We ran PBEsol on Ir₄Cu₃ (R3) and found that its stiffness matrix element C33 is 440.1 GPa, its stiffness matrix element C44 is 101.2 GPa, its Poisson's ratio (Hill) is 0.321, its polycrystalline P-wave velocity is 4.974 km s⁻¹, its aggregate shear-wave velocity V_S is 2.556 km s⁻¹ and its Debye temperature from elastic wave velocities is 361.8 K.
When KCd2InSe4 (I-42m) is calculated with r2SCAN, the cell volume per atom is 30.8 Å^3/atom.
When Ti₂InC MAX phase is calculated with r2SCAN (remark: without LO-TO splitting), the highest-frequency Γ mode without LO–TO splitting is 632 cm⁻¹.
When GaAl₃As₂PSb (Pm) (+1% biaxial strain in the (001) plane) is calculated with r2SCAN, the calculated electronic band gap is 0.59 eV.
When ZrNiZnAl (P3̄m1) is calculated with PBEsol, the B_0 is 132 GPa.
We ran r2SCAN on InB2P2Sb (P3m1) and found that its formation energy is 0.17 eV per atom.
When CsRb2Ir3S6 (Cm) is calculated with HSE06, the cell volume per atom is 21.5 Å^3/atom.
We ran CHGNet 0.3.0 (machine-learned potential) on W₂AuPd₃ (Pmm2) (+2.4% uniaxial strain along [001]) and found that its cell volume per atom is 15.8 Å^3/atom.
We ran r2SCAN on Ti₃Si₃Mo₂Ru₄ (I4/mmm) and found that its N(E) within ~0.4 eV of E_F is 0.505 states/eV per atom, its highest zone-center phonon frequency of the computed cell is 405.0 cm⁻¹ and its mixing enthalpy with respect to P4/mmm Ti₃MoRu₂ and P4/mmm Si₃MoRu₂ is -175.1 meV atom⁻¹.
When carborundum (Imm2) is calculated with PET-MAD-S 1.6 (machine-learned potential) (remark: without LO-TO splitting), the highest-frequency Γ mode without LO–TO splitting is 878 cm⁻¹. Experimentally, SiC (3-layer polytype, F-43m) has a highest zone-centre phonon of 795 cm⁻¹ (Raman).
When K₂CaGeO₄ (I4̄) is calculated with AFQMC, the cohesive energy is 4.583 eV per atom.
When B₄P₃Sb (Amm2) (+1.5% uniaxial strain along [001]) is calculated with GFN1-xTB (tight binding), the cell volume per atom is 13.2 Å^3/atom.
When Sn₃TaC (Pm3̄m) is calculated with TM, the N(E) within ~0.2 eV of E_F is 0.790 states/eV per atom.
We ran HLE17 on BeZn₃S₄ (I4̄2m) and found that its hole effective mass m_h* harmonically averaged over directions is 0.546 m0.
When HfTaB₄ (Pmmm) is calculated with PBEsol, the cell volume per atom is 9.3 Å^3/atom.
When ZrTi₅C₆ (P3̄m1) is calculated with SCAN (remark: doubtful: it includes the strain energy of another functional's geometry), the formation energy is -1.00 eV per atom.
When BeZnCd₄Te₆ (Cm) is calculated with r2SCAN, the conduction-band effective mass is 0.12 m0.
When BeMg3STe3 (R3m) is calculated with r2SCAN, the formation energy is -0.99 eV per atom.
We ran PBEsol on VTi₃C₄ (I4/mmm) and found that its B_0 is 283 GPa.
When VMo₂SiC₄ (P3m1) is calculated with r2SCAN+SOC, the formation energy is 0.19 eV per atom.
We ran r2SCAN+D3(BJ) on VSTe (P3m1) (on the lattice of SnSTe) (remark: without LO-TO splitting) and found that its highest-frequency Γ mode without LO–TO splitting is 248 cm⁻¹.
We ran r2SCAN on barium dicarbide (C2/c) and found that its modulus of rigidity (Hill average) is 8.12 GPa, its Young's modulus E in the Hill approximation is 22.84 GPa, its Poisson's ratio (Hill) is 0.407, its polycrystalline P-wave velocity is 3.677 km s⁻¹ and its aggregate shear-wave velocity V_S is 1.454 km s⁻¹.
When MgCaO₂ (R3̄m) is calculated with r2SCAN (remark: without LO-TO splitting), the highest-frequency Γ mode without LO–TO splitting is 529 cm⁻¹.
When Ga₄AlAs₃Sb₂ (R3m) (+2.4% biaxial strain in the (10-10) plane, other dimensions held) is calculated with HISS, the calculated lowest direct bandgap is 0.430 eV, the strain energy per atom is 15.19 meV atom⁻¹ and the half-trace of the in-plane stress tensor (compression negative) is 3.863 GPa.
We ran r2SCAN on BaCa₃S₄ (Cmmm) (+4.5% shear strain between [001] and [100]) and found that its calculated lowest direct bandgap is 2.598 eV.
We ran r2SCAN on MnNbPt₂ (P4/mmm) and found that its formation energy is -0.63 eV per atom.
We ran r2SCAN on Al₅PBi₂Sb₂ (R3m) (+1.6% biaxial strain in the (0001) plane, other dimensions held) and found that its strain energy per atom is 5.937 meV atom⁻¹ and its half-trace of the in-plane stress tensor (compression negative) is 2.002 GPa.
When SrPdCuGe2 (I-4m2) (at 12 GPa) is calculated with r2SCAN, the relative change in volume ΔV/V_0 is -10.39 %.
When MgZn₄S₄Te (R3m) is calculated with PET-MAD-S 1.6+D3(BJ) (machine-learned potential), the modulus of rigidity (Hill average) is 28.25 GPa, the Young's modulus E in the Hill approximation is 74.21 GPa, the stiffness matrix element C11 is 106.2 GPa, the stiffness matrix element C12 is 49.56 GPa, the stiffness matrix element C13 is 40.84 GPa and the stiffness matrix element C33 is 121.7 GPa.
We ran PET-OMAD-S (machine-learned potential) on Na₂Ag₂SeTe (P6̄m2) (remark: without LO-TO splitting) and found that its highest-frequency Γ mode without LO–TO splitting is 179 cm⁻¹.
When Zr3HfCN3 (I4mm) is calculated with r2SCAN+D3(BJ), the formation energy is -1.82 eV per atom.
We ran HSE06 on W₂InGaO₈ (Imm2) (at 3 GPa) and found that its calculated electronic band gap is 0.00 eV.